Computed values

With r²SCAN, we obtain for NaBaBi (P4/nmm, tetragonal) a volume of 37 Å³/atom. Experiment gives NaBaBi (P-62m) a volume of 36.16 Å³/atom (diffraction).
With PET-OMat-S (machine-learned potential), we obtain for RhAg4 (I4/m, tetragonal) (uniaxial strain ε = -2.4% along [001]) a volume of 17 Å³/atom.
Calculations on Cd3HgSe4 (Pm-3m, cubic) with HSE03 yield a volume of 23 Å³/atom.
With r²SCAN, we obtain for rocksalt indium arsenide a volume of 23 Å³/atom. In experiments on InAs (F-43m), the volume is 27.79 Å³/atom (diffraction).
With r²SCAN, we obtain for Pb2Zn2S3Te (P3m1) a volume of 28 Å³/atom.
Calculations on Sc2Pd2AgAu (Amm2) with r2SCAN-L yield a volume of 18 Å³/atom.
With r²SCAN, we obtain for TiPt6Pd (P4/mmm, tetragonal) (-1% (001) biaxial strain) a volume of 15 Å³/atom.
Calculations on Fe3Al (Fm-3m) (+3.6% biaxial strain in the (111) plane) with PET-OMat-S (machine-learned potential) yield a volume of 12 Å³/atom.
With HSE06, we obtain for ScAg5 (P-62m, hexagonal) a volume of 18 Å³/atom.
With HSE06, we obtain for WPd2Ag (P4/mmm, tetragonal) a volume of 16 Å³/atom.
Calculations on AgIn5 (P-62m) with r2SCAN+SOC yield a volume of 24 Å³/atom.
With GGA-PBEsol, we obtain for NbAl (Cmcm, orthorhombic) a volume of 17 Å³/atom.